DFT-LDA predicts that orthorhombic tantalum pentoxide (Ta$_2$O$_5$) [Pmmn] has a computed minimum direct band gap of 2.845 eV. Measurements on Ta2O5 (Amm2) find a band gap of 4.0 eV (powder, diffuse reflectance).